CdSe4Sn3 (space group P4/mmm), applied [100]–[001] shear of +1.5% | DFT-r2SCAN (remark: without LO-TO splitting) | highest optical phonon frequency at Γ: 148 cm⁻¹
Hf2RhZr (space group P4/mmm), -1.6% strain applied along the [110] axis | DFT-PBEsol (remark: without LO-TO splitting) | highest optical phonon frequency at Γ: 189 cm⁻¹
CuEu2P2Pd (space group P-6m2) | DFT-HSE06 | V/N: 21 Å³ per atom
stannite Ag2CdGeSe4 | DFT-r2SCAN | V/N: 26 Å³ per atom
LiO4RbS (space group F-43m) | WC | theoretical minimum vertical band gap: 5.210 eV
BiCs3Nb2O9 (space group P-3m1) | DFT-HSE06 | theoretical minimum vertical band gap: 1.728 eV
As2PY (space group Pm) | DFT-PBEsol | formation energy from the elements: -0.8 eV/atom
blue gold (AuIn2) | rMS-RPBEl | V/N: 24 Å³ per atom; vs experiment: volume = 22.91 Å³/atom (diffraction)
CTaZr3 (space group Pm-3m) | DFT-HSE06 | V/N: 19 Å³ per atom
Cl2Pb (space group Fm-3m) | DFT-HSE06 | theoretical bandgap: 4.4 eV; vs experiment: Cl2Pb (orthorhombic, Pnma): band gap = 4.88 eV (298 K)
KLiSbTl (space group R3m) | r2SCAN-L | CBM effective mass: 0.30 m_e
Al2Cu2IrNiTi2 (space group P-4m2) | DFT-PBEsol | V/N: 13 Å³ per atom